Computed values

With PET-OMAD-S (machine-learned potential), we obtain for BaCaPd2Al4 [Amm2] a compression modulus of 53 GPa.
With DFT-PBEsol, we obtain for BaB2SiSe6 [P1, no. 1] a compression modulus of 41 GPa.
Calculations on KBaSeCl [P4/mmm, no. 123] with DFT-PBEsol yield a compression modulus of 30 GPa.
With PET-OMat-S (machine-learned potential), we obtain for Ir2BiSbP2 [P21] a compression modulus of 138 GPa.
Calculations on Mg2Zn4SeS4Te [P3, no. 143] with hybrid DFT (HSE06) yield a compression modulus of 61 GPa.
Calculations on Ta2NbRh9 intermetallic [P-3m1, no. 164] with hybrid DFT (HSE06) yield a compression modulus of 295 GPa.
With DFT-PBEsol, we obtain for the scandium tantalum phosphide ScTaP2 [P4/mmm, no. 123] a compression modulus of 151 GPa.
Calculations on the magnesium tungsten oxide MgWO4 [Cmcm, no. 63] with PET-OMAD-S (machine-learned potential) yield a compression modulus of 57 GPa. When MgWO4 (wolframite, P2/c) is measured, the bulk modulus is 160 GPa (powder, high-pressure x-ray diffraction).
Calculations on IrNiCuAl intermetallic [F-43m, no. 216] with DFT-PBEsol yield a compression modulus of 218 GPa.
With DFT-PBEsol, we obtain for TaFe2In intermetallic [Fm-3m, no. 225] a compression modulus of 222 GPa.
Calculations on the strontium phosphide SrP4 [P21/c, no. 14] with DFT-PBEsol yield a compression modulus of 45 GPa.
Calculations on the niobium hafnium carbide Nb2HfC3 [Immm, no. 71] with DFT-PBEsol yield a compression modulus of 297 GPa.
Calculations on the tantalum niobium hafnium nitride TaNb2HfN4 [Pmm2, no. 25] with PET-OMAD-S (machine-learned potential) yield a compression modulus of 288 GPa.
With DFT-PBEsol, we obtain for Si [Ia-3] (at 2 GPa) a compression modulus of 100 GPa. Experiment gives Si (Si-III (bc8), Ia-3) a bulk modulus of 117 GPa (pressure derivative fixed at 5, compression).
With PET-MAD-S 1.6 (machine-learned potential), we obtain for the scandium zirconium nitride ScZrN2 [R-3m, no. 166] a compression modulus of 212 GPa.
Calculations on Nb4SnC2P [P-6m2, no. 187] with DFT-PBEsol yield a compression modulus of 200 GPa.